Calculated properties

BiAg3Se4 (I-42m) by PET-OMAD-S (machine-learned potential) => mean atomic volume 27 Å^3/atom
NiRuHf2 (P4/mmm) by r²SCAN => mean atomic volume 16 Å^3/atom
ordered BaCaSi0.5Ge0.5Te4 (Pm) by HSE => mean atomic volume 36 Å^3/atom
TaLaO4 (P2/c) by r²SCAN => mean atomic volume 14 Å^3/atom [experiment: TaLaO4 (Cmc21): volume = 13.70 Å³/atom (diffraction)]